{"compound": "InGaN2", "space_group": "Amm2", "method": "HSE06 hybrid DFT", "theoretical largest energy gap near the Fermi level [eV]": 1.404, "theoretical E_LUMO − E_HOMO [eV]": 1.404, "expt.": "In0.5Ga0.5N (alloy, wurtzite, P63mc): band gap = 1.75 eV (film, 295 K, optical absorption)"}
{"compound": "4H-silver iodide", "system": "free-standing 2D crystal, 4L", "method": "r2SCAN+D3(BJ)", "electron effective mass [m₀]": 0.31}
{"compound": "Al4PAsSb2", "space_group": "#82", "system": "Vac_Sb^0 center (site 2 of 2), 40-atom supercell", "method": "DFT (PBEsol)", "total spin magnetic moment of the cell [Bohr magnetons]": 1, "maximum site-projected spin moment [Bohr magnetons]": 0.057}
{"compound": "HgCd3Se4", "space_group": "#6", "system": "Au_Cd center (site 1 of 3), 1 out of 12", "method": "DFT (PBEsol)", "remark": "doubtful", "total spin magnetic moment of the cell [Bohr magnetons]": 0.146, "maximum site-projected spin moment [Bohr magnetons]": 0.030}
{"compound": "Ga2Mo3B2", "space_group": "#71", "method": "SevenNet-0 (machine-learned potential)", "ΔHf [eV per atom]": -0.05}
{"compound": "Ti3Zr2Ge4", "space_group": "#14", "method": "HSEsol", "density of states N(E) averaged over approximately EF ± 0.4 eV [states/eV per atom]": 0.470}
{"compound": "Ni5PtAl2", "space_group": "I4/mmm", "method": "PBEsol+DMFT", "largest persistent d-electron local moment in the paramagnet [Bohr magnetons]": 0.185, "highest instantaneous on-site magnetic moment of the d electrons [Bohr magnetons]": 1.007, "m*/m_band": 1.671}
{"compound": "Sn2Ca4N", "space_group": "#141", "system": "(001) slab, slab thickness = 7.2 Å", "method": "DFT (PBEsol)", "remark": "doubtful", "density of states N(E) averaged over approximately EF ± 0.2 eV [states/eV per atom]": 0.645}